Simulation summary

cubic CaTiO3 (Pm-3m) was studied in GGA-PBE, where its volume equals 11.7 A^3/atom. Measurements on CaTiO3 (Pnma) find a volume of 11.18 Å³/atom (diffraction). Within MACE-MPA-0 (machine-learned potential), ScYLu2O6 (R32) is found to have a volume of 13.8 A^3/atom. SnSi3Ge4 (Amm2) was studied in GFN1-xTB (tight binding), where its volume equals 24.1 A^3/atom. Ni7Cu6Ge2 (Fd-3m) was studied in GGA-PBE, where its volume equals 12.1 A^3/atom. Within GFN1-xTB (tight binding), delta-TiN ((001)-plane biaxial strain: -3%) is found to have a volume of 8.9 A^3/atom. When unstrained TiN (Fm-3m) is measured, the volume is 9.51 Å³/atom (diffraction). Within PBE+D3(BJ), TaWS3Se (P3m1) ((0001)-plane biaxial strain: +1%) is found to have a volume of 19.0 A^3/atom. PbHgSSe (R3m) was studied in LDA, where its volume equals 23.3 A^3/atom. Within SevenNet-0 (machine-learned potential), ordered W0.75Mo0.25O3 (P4mm) (P = 16 GPa) is found to have a volume of 13.5 A^3/atom. AgBiO2 (C2/c) was studied in GGA-PBE, where its volume equals 16.4 A^3/atom. YAl3N4 (R-3m) was studied in GGA-PBE, where its volume equals 10.0 A^3/atom. Within r²SCAN, ordered HfSn0.5Si0.5O4 (I-4m2) is found to have a volume of 11.9 A^3/atom. Within PBE+D3(BJ), WSnS4 (P-6m2) ((0001)-plane biaxial strain: -1.2%) is found to have a volume of 19.1 A^3/atom.